ordered ZnS0.75Se0.25 [Pmm2] by SOGGA (remark: without LO-TO splitting) → ω_max(Γ) 332 1/cm
ordered Ta0.5Nb0.5Te [P-62m] by HSE12 → calculated band gap E_g 0.00 eV
Mg2ZnO3 [C2/c] by r2SCAN+D4 → calculated band gap E_g 3.40 eV
ordered Sc0.5Ga0.25Al0.25N [P4/mmm], -2.4% (001) biaxial strain by rev-vdW-DF2 → calculated band gap E_g 0.27 eV
Al3Ni2Ti [P4/mmm] by GGA-PBEsol → volume 13.1 A^3/atom
HfMo4 [R-3m] by HISS → DOS near E_F (about ±0.2 eV) 0.345 states/eV per atom
Ni2CoFe3 [P4/mmm] by MACE-MPA-0 (machine-learned potential) → compression modulus 160 GPa
Mn2RhB2 [Cmmm] by r2SCAN meta-GGA (remark: without LO-TO splitting) → ω_max(Γ) 788 1/cm
ordered Cd0.5Hg0.25Mg0.25Te [Pmm2] by r2SCAN meta-GGA (remark: without LO-TO splitting) → ω_max(Γ) 252 1/cm
AlSb [P63/mmc] by GGA-PBEsol → volume 23.0 A^3/atom; vs expt.: AlSb (F-43m): volume = 28.86 Å³/atom (diffraction)
Ir4Nb [I4/m] by HISS → DOS near E_F (about ±0.2 eV) 0.507 states/eV per atom, G_H 209.3 GPa, E_Hill 527.2 GPa, C11 620.3 GPa, C12 210.4 GPa, C13 266.0 GPa
V3Li2NaO6 [Cm] by GGA-PBEsol → calculated minimum direct band gap 0.946 eV
In2S [P-3m1] by r2SCAN meta-GGA → volume 25.5 A^3/atom
W2P3 [P-6m2] by MACE-MPA-0 (machine-learned potential) → volume 15.5 A^3/atom
Lu2CaSbN [P4/mmm] by GGA-PBEsol → DOS near E_F (about ±0.2 eV) 0.737 states/eV per atom, G_H 46.36 GPa, E_Hill 117.4 GPa, C11 178.6 GPa, C12 74.49 GPa, C13 39.83 GPa
Hg4S2SeTe [Amm2], on the lattice of Cd4S2SeTe by r2SCAN meta-GGA → calculated band gap E_g 0.00 eV
MgZn2As2 [P-3m1] by r2SCAN meta-GGA → min. optical phonon freq. at Γ (imag. as negative) 75.03 1/cm, lattice thermal conductivity κ_L along c at room temperature 2.034 W m⁻¹ K⁻¹
AuBe5-type Ni5Zr by SevenNet-0 (machine-learned potential) → volume 12.5 A^3/atom
GaTi2C [R-3m] by GGA-PBEsol (remark: without LO-TO splitting) → ω_max(Γ) 662 1/cm
HfSn3O8 [P-4m2], -1% uniaxial strain along [001] by r2SCAN meta-GGA (remark: without LO-TO splitting) → ω_max(Γ) 756 1/cm
InSc2N3 [P21/m] by GGA-PBEsol → formation enthalpy -1.31 eV per atom
Ga2AsSb [P3m1], at 2 GPa by PET-OMAD-S (machine-learned potential) → volume 24.7 A^3/atom
In4P2BiSb [P-4m2] by GGA-PBEsol → volume 30.5 A^3/atom
Ag2Cu2Co [P3m1], at a pressure of 16 GPa by HISS → DOS near E_F (about ±0.2 eV) 0.224 states/eV per atom, spin polarization near E_F -0.01 %, max. atomic spin moment m_s 1.968 Bohr magnetons
Zn2MnBa2P2O2 [I4/mmm], in the unit cell of Ba2MnZn2As2O2 by GGA-PBEsol → min. optical phonon freq. at Γ (imag. as negative) 59.96 1/cm
Sn3Ge5 [Amm2] by GGA-PBEsol → min. optical phonon freq. at Γ (imag. as negative) 39.32 1/cm
Ruddlesden-Popper ZrBa2O4, at a pressure of 3 GPa by DFT-LDA → calculated minimum direct band gap 3.101 eV
Ba3OS2 [P-3m1] by LAK → conduction-band effective mass 0.49 m_e
Ta2Nb4MoW5 [I4/mmm] by r2SCAN meta-GGA → formation enthalpy -0.07 eV per atom
α′-InAg3 by MS2 → volume 17.7 A^3/atom; vs expt.: volume = 17.79 Å³/atom (diffraction)
Ca6Se3S2 [C2/m] by r2SCAN meta-GGA → volume 26.8 A^3/atom
Cu8PtNi [P4/m], +1.6% (001) biaxial strain by r2SCAN+rVV10+SOC → E_strained − E_unstrained 2.440 meV per atom, ⟨σ_∥⟩ (tension positive) 1.979 GPa